La2Au3GaAl4 [P-4m2] by r²SCAN → g(EF) 0.37 per eV per atom
Ti-Ta-Pd compound Ti3TaPd [No. 12] by r²SCAN → formation energy per atom -0.2 eV/atom
barium yttrium tantalate [No. 225] by HSE → calculated minimum direct band gap 4.98 eV, calculated SOC-corrected band gap 4.92 eV, calculated direct gap Eg,dir with spin-orbit coupling included 4.92 eV; vs experiment: band gap = 4.6 eV (powder, diffuse reflectance)
Nb14WPd [Cmmm] by r²SCAN → R at λ = 450 nm 56 %, R at λ = 550 nm 62 %, R at λ = 633 nm 65 %, R at λ = 650 nm 65 %
potassium silver plutonium chloride (KAgPuCl5) [No. 15] by r2SCAN+rVV10 → m(Pu) 4.70 Bohr magnetons
CoNi15 [P4/mmm] by r²SCAN → C11 390 GPa, C12 87.2 GPa, C13 171 GPa, C33 311 GPa, C44 147 GPa, C66 68.2 GPa
NaPbNpBr6 [P-31c] by r2SCAN+rVV10 → hole mass parallel to the c-axis 21 m_e
LiH [Fm-3m] by r²SCAN → average electron effective mass 0.31 m_e